{"formula": "PdCrO2", "sg": "R-3m", "xc": "AM05", "volume per atom [Å³/atom]": 10.8}
{"formula": "Co3Al2Si3O12", "sg": "Ia-3d", "expt.": "volume 9.40 Å³/atom (diffraction)", "xc": "r2SCAN+U, at 300 K with vibrations", "volume per atom [Å³/atom]": 9.5}
{"formula": "RhSn2", "sg": "I4/mcm", "expt.": "volume 19.25 Å³/atom (diffraction)", "xc": "vdW-DF3-opt2", "volume per atom [Å³/atom]": 19.9}
{"formula": "half-Heusler LuPtBi", "sg": "F-43m", "xc": "LAK", "volume per atom [Å³/atom]": 25.4}
{"formula": "yuanjiangite (AuSn)", "expt.": "volume 22.35 Å³/atom (diffraction)", "xc": "DFT-PBE", "volume per atom [Å³/atom]": 23.9}
{"formula": "avicennite (Tl2O3)", "expt.": "volume 14.61 Å³/atom (diffraction)", "xc": "SCAN", "volume per atom [Å³/atom]": 14.9}
{"formula": "chalcopyrite CuGaS2", "sg": "I-42d", "expt.": "volume 18.72 Å³/atom (diffraction)", "xc": "B3LYP", "volume per atom [Å³/atom]": 19.8}
{"formula": "bytízite (Cu3SbSe3)", "expt.": "volume 20.70 Å³/atom (diffraction)", "xc": "BEEF-vdW", "volume per atom [Å³/atom]": 22.2}
{"formula": "RbPb2Br5", "sg": "I4/mcm", "expt.": "volume 32.05 Å³/atom (diffraction)", "xc": "DFT-HSE06", "volume per atom [Å³/atom]": 34.5}
{"formula": "NaH3Se2O6", "sg": "P21/c", "xc": "revPBE+D3", "volume per atom [Å³/atom]": 11.9}
{"formula": "rock-salt SrSe", "sg": "Fm-3m", "expt.": "volume 30.23 Å³/atom (diffraction)", "xc": "DFT-HSE06", "volume per atom [Å³/atom]": 30.8}
{"formula": "rhombohedral B4C", "sg": "R-3m", "xc": "vdW-DF3-opt2", "volume per atom [Å³/atom]": 7.4}
{"formula": "YNiSi3", "sg": "Cmmm", "expt.": "YNiSi3 (Amm2): volume 16.59 Å³/atom (diffraction)", "xc": "BEEF-vdW", "volume per atom [Å³/atom]": 16.4}
{"formula": "orthorhombic Co2Si", "expt.": "volume 10.89 Å³/atom (diffraction)", "xc": "r2SCAN+D3", "volume per atom [Å³/atom]": 10.3}
{"formula": "K2ZnSn2Se6", "sg": "P4/ncc", "expt.": "volume 29.55 Å³/atom (293 K, diffraction)", "xc": "r2SCAN0", "volume per atom [Å³/atom]": 30.6}
{"formula": "cassiterite (SnO2)", "expt.": "volume 11.92 Å³/atom (diffraction)", "xc": "PBE+D3", "volume per atom [Å³/atom]": 12.4}